According to HSE06@PBE, trigonal Ge$_{2}$Ga$_{2}$O$_{5}$ (P$\bar{3}$m1, #164) (under an applied pressure of 0.5 GPa) has a calculated bandgap of 1.45 eV.
According to r2SCAN+rVV10, an ultrathin sheet of MoReS$_{2}$Te$_{2}$ has a calculated bandgap of 0.00 eV.
At the HSE06@PBE level, Al2AsSb (R3m) (+0.5% biaxial strain in the (0001) plane) shows a calculated bandgap of 1.05 eV.
According to LDA, orthorhombic In$_{4}$Al$_{4}$As$_{3}$Sb$_{5}$ (Pmm2, #25) (remark: doubtful: the gap is so narrow that the bands may be crossed or inverted) has a calculated bandgap of 0.12 eV.
According to LDA, hexagonal ZrRuSi (P$\bar{6}$2m, #189) (under an applied pressure of 3 GPa) has a calculated bandgap of 0.00 eV. Measurements on ZrRuSi (Fe2P type, P-62m) at ambient pressure find a band gap of 0 eV (a metal, no gap).
At the rev-vdW-DF2 level, orthorhombic ordered W$_{0.25}$Mo$_{0.75}$S$_{2}$ (Pmm2, #25) shows a calculated bandgap of 0.84 eV.
At the LDA level, Rb2CdF2Cl2 (P4/mmm) shows a calculated bandgap of 3.12 eV.
At the LDA level, trigonal Cu$_{6}$TeSe$_{5}$ (P3m1, #156) (under biaxial strain of -1% in the (0001) plane) shows a calculated bandgap of 0.00 eV.
At the rev-vdW-DF2 level, trigonal Ge$_{3}$Br$_{2}$I$_{4}$ (P$\bar{3}$m1, #164) (under biaxial strain of -2% in the (0001) plane) shows a calculated bandgap of 1.16 eV.
At the HSE06 level, tetragonal HgInAlTe$_{4}$ (I$\bar{4}$, #82) (uniaxial strain ∥ [110]: +2.4%) shows a calculated bandgap of 1.62 eV.
According to PBEsol, Nb4InC3 (P63/mmc) (-1.6% uniaxial strain along [0001]) has a calculated bandgap of 0.00 eV.
According to LDA, rhombohedral Pb$_{2}$ZrTiO$_{6}$ (R3m, #160) (under biaxial strain of +0.8% in the (0001) plane) has a calculated bandgap of 2.55 eV.
At the PBEsol level, forsterite (Mg2SiO4) (Pnma) shows a calculated bandgap of 4.71 eV. In experiments on Mg2SiO4 (Pnma), the band gap is 8.4 eV (forsterite, single crystal).
According to r2SCAN, orthorhombic Nb$_{2}$CSi (Pmmn, #59) (under an applied pressure of 3 GPa) has a calculated bandgap of 0.00 eV.
According to HSE06, In4GaAlAs6 (P3m1) (+2.4% biaxial strain in the (0001) plane, other dimensions held) has a calculated bandgap of 0.57 eV.
At the PBE level, orthorhombic YScAl$_{2}$N$_{4}$ (Pmm2, #25) (uniaxial strain ∥ [100]: -3%) shows a calculated bandgap of 0.73 eV.
According to SCAN, an ultrathin sheet of SnPtSe$_{4}$ (lattice fixed to that of SnPtS$_{4}$) has a calculated bandgap of 0.82 eV.
According to r2SCAN, monoclinic SnSiN$_{2}$O (Cc, #9) has a calculated bandgap of 2.83 eV.
According to r2SCAN+SOC, trigonal ordered In$_{0.5}$Ga$_{0.5}$As (P3m1, #156) (under biaxial strain of -0.8% in the (0001) plane) (remark: doubtful: the gap is so narrow that the bands may be crossed or inverted) has a calculated bandgap of 0.09 eV. Measurements on In0.5Ga0.5As (alloy) find a band gap of 0.8 eV (polycrystal, 100 K, direct, n = 5e16 to 2.5e18 cm-3, photoconductivity).
According to PBE, cubic Sr$_{2}$NbGaO$_{6}$ (Fm$\bar{3}$m, #225) has a calculated bandgap of 3.35 eV. When Sr2NbGaO6 (I4/m) is measured, the band gap is 3.8 eV (powder, diffuse reflectance).
According to PW91, an ultrathin sheet of ordered Cd$_{0.5}$Zn$_{0.5}$Cl$_{2}$ has a calculated bandgap of 4.00 eV.
According to PBE, trigonal ordered ZnS$_{0.5}$Se$_{0.5}$ (P3m1, #156) (uniaxial strain ∥ [0001]: -2.25%) has a calculated bandgap of 1.51 eV.
According to PBE, tetragonal Na$_{4}$ZnTe$_{2}$Cl$_{2}$ (I4/mmm, #139) has a calculated bandgap of 0.00 eV.
According to rev-vdW-DF2, monoclinic CrFeCl$_{4}$ (Cm, #8) (under biaxial strain of +2.4% in the (001) plane) has a calculated bandgap of 0.00 eV.